Formula	Space group	System	measured	Theory	Remark	Result
hcp Ru	P63/mmc	at a pressure of 8 GPa	-	WC	-	wavenumber of the lowest-lying optical phonon at the Brillouin zone centre (negative if imaginary) 201.2 cm-1
As2Se3	-	two-dimensional crystal	-	PBE+D3(BJ)	-	ionisation energy 5.09 eV
MgSc2C2	P-6m2	(0001) in-plane biaxial strain of +1%	-	AM05	-	strain energy 2.190 meV/atom; mean in-plane stress σ_∥ (positive = tensile) 2.351 GPa
MgCdCuO3	P3m1	-	-	PBEsol	-	V/N 13.0 A^3/atom
Ba2ZrTiO6	Fm-3m	(110) in-plane biaxial strain of -0.8%	unstrained Ba2ZrTiO6 (alloy, Pm-3m): band gap 3.3 eV (diffuse reflectance)	LDA+U+SOC	-	computed energy band gap 2.68 eV
SnSi11	P3m1	-	-	SevenNet-l3i5 (machine-learned potential)	-	formation enthalpy 0.07 eV atom⁻¹
CsPbCl2Br	P4/mmm	uniaxially strained by -2% along [100]	unstrained CsPbCl2Br (alloy, Pnma): band gap 2.88 eV	GW (G₀W₀@PBE)	-	computed direct band gap 2.562 eV
MnNi4B2Si	I4/mcm	-	-	PBE	-	V/N 9.8 A^3/atom
SnO	-	two-dimensional crystal, biaxial in-plane strain ε = +2%	-	SevenNet-0 (machine-learned potential)	-	wavenumber of the lowest-lying optical phonon at the Brillouin zone centre (negative if imaginary) 96.29 cm-1
ZrSe2	P-3m1	uniaxially strained by -4.5% along [11-20]	unstrained ZrSe2 (P-3m1): band gap 1.2 eV	PBE+rVV10L	-	computed energy band gap 0.00 eV
GeBi2Te4	-	two-dimensional crystal	-	LDA	doubtful	computed direct band gap 1.142 eV
TiNiSi2	P4/mmm	(010) in-plane biaxial strain of -0.75%	-	PBE	-	computed energy band gap 0.00 eV